We ran r2SCAN meta-GGA on Cu2MnSnTe4 (space group #121) and found that its net magnetic moment μ is 0.62 μB/atom.
We ran DFT (PBEsol) on CeAlGe (space group I41md) (+1.5% uniaxial strain along [100]) and found that its net magnetic moment μ is 0.31 μB/atom. Measurements on unstrained CeAlGe (I41md) find a saturation moment per atom of 0.4 μB (in a saturating field, along c, 1.8 K, vibrating-sample magnetometry at 140 kOe).
We ran DFT-LDA on RuCo4Ni2 (space group #8) (-1.6% biaxial strain in the (010) plane) and found that its net magnetic moment μ is 0.84 μB/atom.
When Zr3Nb2Cr3N8 (space group #6) (on the lattice of Ti3Nb2Cr3N8) is calculated with r2SCAN meta-GGA, the net magnetic moment μ is 0.41 μB/atom.
We ran r2SCAN meta-GGA on Rb4FeGe2O7 (space group #2) and found that its net magnetic moment μ is 0.29 μB/atom.
We ran r2SCAN meta-GGA on orthorhombic perovskite lanthanum manganite (-0.8% biaxial strain in the (001) plane) and found that its net magnetic moment μ is 0.80 μB/atom.
When BaMnO3 (space group R3m) (+3% biaxial strain in the (0001) plane) is calculated with optB88-vdW, the net magnetic moment μ is 0.20 μB/atom.
We ran DFT (PBEsol) on Fe3Ni3Se4 (space group #8) and found that its net magnetic moment μ is 0.89 μB/atom.
When cuprous chromite (space group #12) is calculated with PW91, the net magnetic moment μ is 0.00 μB/atom.
We ran DFT (PBEsol) on chromium dioxide (space group #62) (spins ferromagnetic) and found that its net magnetic moment μ is 0.67 μB/atom. Experimentally, CrO2 (P42/mnm) has a saturation moment per atom of 0.667 μB (0 K).
When Cr2Rh3Sb (space group #164) is calculated with DFT (PBE), the net magnetic moment μ is 1.30 μB/atom.
When CoNiAl2 (space group #10) (+1.5% biaxial strain in the (010) plane) is calculated with r2SCAN meta-GGA, the net magnetic moment μ is 0.28 μB/atom.
We ran DFT (PBEsol) on CdVSb2 (space group #160) and found that its net magnetic moment μ is 0.41 μB/atom.
When CoAgCu2 (space group #12) (+3% biaxial strain in the (001) plane) is calculated with DFT (PBEsol), the net magnetic moment μ is 0.40 μB/atom.
We ran LDA (VWN) on WCrN2 (space group #156) (on the lattice of WMoN2) and found that its net magnetic moment μ is 0.45 μB/atom.
We ran DFT (PBEsol) on BaTi2Sb2S (space group #123) (+1.6% uniaxial strain along [001], other dimensions held) and found that its net magnetic moment μ is 0.28 μB/atom.
We ran DFT (PBE) on CoNi3B2 (space group #5) (-3.6% biaxial strain in the (100) plane, other dimensions held) and found that its net magnetic moment μ is 0.00 μB/atom.
We ran DFT (PBEsol) on Li2NiAlO4 (space group #12) (+3% biaxial strain in the (001) plane) and found that its net magnetic moment μ is 0.12 μB/atom.
We ran DFT (PBE) on Ca3VCAs2 (space group P-6m2) (remark: doubtful: the run may have ended in a false, metastable or unconverged electronic or spin state) and found that its net magnetic moment μ is 0.00 μB/atom.
When vanadium dioxide (space group #62) is calculated with r2SCAN meta-GGA, the net magnetic moment μ is 0.33 μB/atom.
We ran optB88-vdW on LiCrNbO4 (space group #95) and found that its net magnetic moment μ is 0.52 μB/atom.
When Na2Mn2AsSb (space group #99) (-2.25% biaxial strain in the (001) plane) is calculated with DFT (PBEsol), the net magnetic moment μ is 0.00 μB/atom.
We ran DFT (PBEsol) on cobalt tantalate (space group #12) (-2.4% biaxial strain in the (001) plane) and found that its net magnetic moment μ is 0.33 μB/atom.
We ran r2SCAN meta-GGA on Mn2BiCl (space group P3m1) and found that its net magnetic moment μ is 0.00 μB/atom.